When BiBO3 in Pnma, No. 62 is calculated with r²SCAN, the density is 7.15 g/cm³, the energy above competing phases is 40 meV/atom and the cohesive energy is 5.34 eV/atom.
When the Ba4Pt3Au (0001) surface in P-3m1, No. 164 is calculated with r²SCAN, the work function is 2.95 eV.
When Mg MOF-74 with Ni on 1 of six sites and H on its rings is calculated with r2SCAN-D4, the binding of PH3 is 91.4 kJ/mol, the density is 0.963 g/cm³, the largest sphere that fits is 11.4 Å and the largest sphere that passes is 10 Å.
We ran r2SCAN+rVV10 on SnGeO4 in P21/c, No. 14 and found that its density is 6.69 g/cm³, its energy above competing phases is 34 meV/atom and its cohesive energy is 5.05 eV/atom.
We ran PBEsol on α-Zn3(BO3)(PO4) and found that its volume is 11.0 Å³/atom. As measured, it has a volume of 10.90 Å³/atom (diffraction).
When the LaIrGe (110) surface in I41md, No. 109 is calculated with r2SCAN+rVV10, the work function is 3.54 eV.
When Ir3Zn2B2 in P-4m2, No. 115 is calculated with r²SCAN, the formation energy is -0.24 eV/atom.
When YZrSb in I4/mmm is calculated with r²SCAN, the formation energy is -0.94 eV/atom.
We ran r²SCAN on CeRhGe in Pnma, No. 62 and found that its magnetic moment is 0.00 μB/atom.
When SrSiF6 in R-3m, No. 166 is calculated with a calculation of Eu²⁺'s light (r2SCAN+U ΔSCF and a learned potential's force constants), the width of Eu²⁺'s emission band at 300 K is 279 meV.
We ran r²SCAN on HgBe14S15 in I-4 and found that its magnetic moment is 0.00 μB/atom.
We ran r2SCAN+rVV10 on SrSn3S4 in Cm, No. 8 and found that its formation energy is -1.01 eV/atom.
We ran the study of adsorption in HSE06+D4 (starting from r2SCAN's structures) on the RhAuZn2 (111) surface in P4/mmm, No. 123 and found that its adsorption energy of C by HSE06+D4 is 3.98 eV, its adsorption energy of CH3 by HSE06+D4 is 0.55 eV and its adsorption energy of C less that of CH3 by HSE06+D4 is 3.43 eV.
When CaMg2Al20 in Cmcm is calculated with r²SCAN, the volume is 17.4 Å³/atom.
When 360 °C-grown SnSe + 35% SnS alloy (anion share 1, Na dopant at 10^17 atoms/cm³) is calculated with VASP (PBEsol with hybrid band edges), the log10 of the holes per cm³ is 18.46, the log10 of the solubility per cm³ is 19.74 and the supersaturation is -0.516 eV.
We ran r2SCAN+rVV10 on the BaSi2 (11-21) surface in P6/mmm, No. 191 and found that its work function is 3.26 eV.
We ran r2SCAN+rVV10 on the Th3Si5Te (010) surface in Ama2, No. 40 and found that its work function is 5.02 eV.
When the KTa3SnSb4 (0001) surface in P6/mmm, No. 191 is calculated with r2SCAN+rVV10, the work function is 3.08 eV.
We ran our DFT code (PBEsol) on Si: silicon with 2 B and 1 Pt added, and 1 Si removed, in charge state −2, structure e901cb and found that its energy from the start is -1.45 eV.
We ran r2SCAN+rVV10 on 1T-Gd2CCl2 in P-3m1, No. 164 (remark: the magnetic order is undecided) and found that its largest atomic moment is 6.96 μB, its magnetisation is 0.00 T and its lead of parallel spins over the best other order is 0.0 meV per magnetic atom.
We ran r²SCAN on NpPd2Si2 in I4/mmm, No. 139 and found that its formation energy is -0.84 eV/atom.
When CoRh3Ir2P3 in Pmmm is calculated with r²SCAN, the density is 11.44 g/cm³, the energy above competing phases is 24 meV/atom, the cohesive energy is 5.69 eV/atom and the states at Fermi level is 0.32 per eV per atom.
We ran r2SCAN+rVV10 on the Rh3B2Bi (0001) surface in P-6m2, No. 187 (alternative slab cut) and found that its surface energy is 1.19 J/m2.
When Tl2CO3 in C2/m is calculated with r2SCAN+rVV10, the volume is 17.1 Å³/atom.